Q: What does phonons alone in r²SCAN, at 300 K give for SrCu4P3 (space group P4/mmm)?
A: The r2SCAN electron mean free path at 300 K is 9.2 nm.

Task: estimate the r2SCAN meta-GGA result for Rh2TaZn (space group #225).
Answer: calculated bandgap energy 0.00 eV

Task: estimate the r2SCAN meta-GGA result for C4Tc2Ti3 (space group #166).
Answer: ΔHf -0.59 eV/atom

Task: estimate the r2SCAN meta-GGA result for Sc3SnC (space group Pm-3m).
Answer: ΔHf -0.90 eV/atom

Q: What does r2SCAN meta-GGA give for P16Th12Y3 (space group #229)?
A: The formation energy with respect to competing phases is 47 meV/atom and the density of states at the Fermi level is 0.35 per eV per atom.

Task: estimate the DFT (PBE) result for LiHf2N3 (space group Immm).
Answer: DOS effective mass md* for holes 0.792 m_0 and splitting between the top two valence bands at the VBM 0.34 eV

Task: estimate the r2SCAN meta-GGA result for AlKO2 (space group #122).
Answer: ΔHf -2.81 eV/atom
In the lab, AlKO2 (Pbca) shows a formation enthalpy of -1141 kJ/mol (298 K).

Task: estimate the DFT (PBEsol) result for GaMg3Pd4 (space group #229).
Answer: ΔHf -0.71 eV/atom

Task: estimate the r2SCAN meta-GGA result for AlPtSc (space group #62).
Answer: photon-energy span of the hyperbolic band 0.00 eV, chroma C* 2, CIELAB lightness 76, a* (CIE 1976 L*a*b*) 0.00, b* 2 and lowest principal plasma energy 2.82 eV

Task: estimate the r2SCAN meta-GGA result for KCu3S2 (space group C2/m) (remark: without LO-TO splitting).
Answer: maximum zone-center phonon frequency (no LO-TO splitting) 325 cm^-1

Task: estimate the r2SCAN meta-GGA result for F2ORbSc (space group #123).
Answer: V/N 14.7 Å³ per atom

Task: estimate the r2SCAN meta-GGA result for Nb2O5 (space group #82) (remark: without LO-TO splitting).
Answer: maximum zone-center phonon frequency (no LO-TO splitting) 989 cm^-1
In the lab, Nb2O5 (H, P2/m) shows a highest zone-centre phonon of 995 cm⁻¹ (298 K).

Q: What does r²SCAN+U give for CoMg2Mo2O5 (space group #12)?
A: The V/N is 10.2 Å³ per atom.

Task: estimate the HSE06 hybrid DFT result for AgCuSe (space group Cmme).
Answer: calculated smallest direct gap 2.14 eV and mass density 5.68 g/cm3
Experimentally, AgCuSe (orthorhombic) has a density of 7.885 g/cm³ (293 K, X-ray diffraction).

Q: What does Boltzmann equation in r²SCAN+rVV10 give for InK2P2Rb (space group #72) (temperature: 300)?
A: The κl,avg (300 K, phonon BTE, r2SCAN) is 0.80 W/m-K.

Q: What does r²SCAN+D3 give for Ba3Cl3P (space group #221)?
A: The magnetization M is 0.00 Bohr magnetons per atom.

Task: estimate the r2SCAN meta-GGA result for ISiY2 (space group #194).
Answer: ΔHf -1.07 eV/atom

Task: estimate the r2SCAN meta-GGA result for Ag2CoO2 (space group #164).
Answer: largest atom-resolved magnetic moment 0.12 μ_B, μ0M 0.03 T, abs((N_↑ − N_↓)/(N_↑ + N_↓)) at EF 65 % and energy by which FM order is favored over the best competing order 4 meV per magnetic atom

Task: estimate the r2SCAN meta-GGA result for Y2WRuB4 (space group Pmn21).
Answer: V/N 12.8 Å³ per atom

Q: What does an independent-particle absorption spectrum (r²SCAN+rVV10, shifted to HSE06's gap) give for Br2Cl2Se (space group #121)?
A: The refractive-index anisotropy at 589 nm is 0.206, the 589 nm refractive index is 2.50 and the calculated absorption onset offset E_onset − Eg is 0.16 eV.

Task: estimate the anisotropic Eliashberg theory in r²SCAN result for LaS2Sc (space group #166).
Answer: Tc within anisotropic Migdal-Eliashberg theory at the r2SCAN level 0.5 K

Q: What does r²SCAN+rVV10 give for LiMnSb (space group #129)?
A: The V/N is 22.2 Å³ per atom.

Task: estimate the HSE06 hybrid DFT result for Ca2PbF6 (space group Immm).
Answer: optical permittivity ε_opt 2.44, lowest optic-mode frequency ω_opt,min 85 cm^-1 and maximum phonon frequency ω_max 425 cm^-1

Q: What does r2SCAN meta-GGA give for EuRbS2 (space group #166)?
A: The V/N is 29.1 Å³ per atom.
In experiments on EuRbS2 (R-3m), the volume is 28.12 Å³/atom (293 K, diffraction).